{"formula": "TlGaS2 (thallium gallium disulfide)", "case": "free-standing 2D crystal, isotropic in-plane strain of +2%", "xc": "LDA", "elastic strain energy [meV atom⁻¹]": 5.873, "avg. in-plane σ2D (tension > 0) [N/m]": 1.624}
{"formula": "Pb2FeTaO6 (lead iron tantalate)", "sg": "Fm-3m", "case": "ferromagnetic configuration", "xc": "GGA-PBEsol", "remark": "doubtful", "atomic volume [Å³ per atom]": 11.8}
{"formula": "Sn8HgAu", "sg": "C222", "xc": "GGA-PBE", "cell parameter a [Å]": 6.752, "lattice parameter b [Å]": 12.04, "unit-cell parameter c [Å]": 6.716, "density [g/cm^3]": 8.195, "mean nearest-neighbour distance [Å]": 2.931, "minimum distance from Hg to its nearest neighbors [Å]": 3.014}
{"formula": "hexagonal barium titanate", "case": "-2% equibiaxial strain in (0001)", "xc": "rigid-ion Morse (force field)", "atomic volume [Å³ per atom]": 12.9, "experimental value": "unstrained BaTiO3 (P63/mmc): volume = 13.21 Å³/atom (296 K, diffraction)"}
{"formula": "ordered Sn0.5Ge0.5O", "sg": "P4/nmm", "case": "+1% axial strain in the [110] direction", "xc": "rev-vdW-DF2", "calculated VBM–CBM gap [eV]": 0.96}
{"formula": "zinc-blende CdTe", "sg": "F-43m", "xc": "PBE+D3(BJ)", "atomic volume [Å³ per atom]": 34.9, "experimental value": "volume = 34.01 Å³/atom (diffraction)"}
{"formula": "MgZn3O4", "sg": "Amm2", "case": "-3% uniaxial strain along [010], other dimensions held", "xc": "WC", "elastic strain energy [meV atom⁻¹]": 5.829, "stress along the uniaxial loading direction (positive for tension) [GPa]": -5.331}
{"formula": "NbZr2HfO8", "sg": "P-4m2", "xc": "r²SCAN", "remark": "doubtful", "DOS near EF (about ±0.4 eV) [states/eV per atom]": 0.250}
{"formula": "MnSeO4 (manganese selenate)", "sg": "Cmcm", "case": "spin-restricted", "xc": "GGA-PBE", "calculated VBM–CBM gap [eV]": 0.00}
{"formula": "Au2O3I", "sg": "R-3m", "case": "at 8 GPa", "xc": "GGA-PBEsol", "cell parameter a [Å]": 6.377, "unit-cell parameter c [Å]": 15.72, "density [g/cm^3]": 10.24, "mean nearest-neighbour distance [Å]": 2.153, "minimum distance from O to its nearest neighbors [Å]": 2.006, "longest O–X distance (X = first-shell neighbor) [Å]": 2.242}
{"formula": "ordered AlP0.2As0.8", "sg": "I-4", "case": "-4.5% equibiaxial strain in (001)", "xc": "PET-OMat-S+D3(BJ) (machine-learned potential)", "remark": "without LO-TO splitting", "highest-frequency Γ mode without LO–TO splitting [cm⁻¹]": 449}
{"formula": "Al4N3As", "sg": "P3m1", "xc": "LDA", "DOS near EF (about ±0.2 eV) [states/eV per atom]": 0.135}